First-principles data

Calculations on NiPtCd2Al8 in P2/m with WC yield a calculated band gap E<sub>g</sub> of 0.00 eV. With GGA-PBE, we obtain for YPbPSe in P4/mmm, #123 a calculated band gap E<sub>g</sub> of 0.00 eV. Calculations on Hf4S5Se2Te in Cm with HSE yield a calculated band gap E<sub>g</sub> of 0.76 eV. Calculations on zincblende gallium(III) phosphide(110) (slab thickness = 15.4 Å) with HSE06@PBE yield a calculated band gap E<sub>g</sub> of 1.75 eV. Experimentally, bulk GaP (zinc blende, F-43m) has a band gap of 2.34 eV (10 K). Calculations on the (110) surface of SnSe<sub>2</sub> (tin(IV) selenide) in I-42d, #122 (slab thickness = 8.9 Å) with HSE06@PBE yield a calculated band gap E<sub>g</sub> of 2.17 eV. Experimentally, bulk SnSe2 (P-3m1) has a band gap of 1.03 eV. Calculations on a sheet of Bi<sub>3</sub>SbTe<sub>6</sub> with GGA-PBE yield a calculated band gap E<sub>g</sub> of 0.82 eV. Calculations on SnSiGe<sub>2</sub>O<sub>8</sub> in P-1, #2 with GW (G₀W₀@PBE) yield a calculated band gap E<sub>g</sub> of 3.92 eV. With PBE0@PBE, we obtain for Bi<sub>2</sub>Sb<sub>2</sub>S<sub>3</sub>Te<sub>3</sub> in Cm, #8 a calculated band gap E<sub>g</sub> of 1.33 eV. Calculations on Ti<sub>2</sub>NbN<sub>3</sub> in I4/mmm, #139 with optB86b-vdW yield a calculated band gap E<sub>g</sub> of 0.00 eV. With PBE0@PBE, we obtain for a sheet of InGaSSe in R3m, #160 (3L) a calculated band gap E<sub>g</sub> of 2.17 eV. With LDA, we obtain for ScGa<sub>2</sub>Al<sub>3</sub>N<sub>6</sub> in C2/m, #12 a calculated band gap E<sub>g</sub> of 2.86 eV. With PBE+D3, we obtain for a sheet of SbAsP<sub>2</sub> in P1, #1 (3L) a calculated band gap E<sub>g</sub> of 0.00 eV. Calculations on a sheet of WSSe in P-3m1, #164 (3L) with rSCAN yield a calculated band gap E<sub>g</sub> of 1.01 eV. In experiments on WSSe (P3m1), the optical gap is 1.89 eV (film, 1 layer, 4 K, reflectance contrast and photoluminescence). Calculations on SnGeSe<sub>2</sub> in P2<sub>1</sub>/m, #11 with GW (G₀W₀@PBE) yield a calculated band gap E<sub>g</sub> of 0.93 eV. With HSE06@PBE, we obtain for Mg<sub>3</sub>ZnO<sub>4</sub> in Pm-3m, #221 a calculated band gap E<sub>g</sub> of 3.99 eV. With GGA-PBE, we obtain for ZnFeTe<sub>2</sub>(11-20) in P-3m1, #164 (slab thickness = 8.3 Å) (remark: doubtful) a calculated band gap E<sub>g</sub> of 0.00 eV.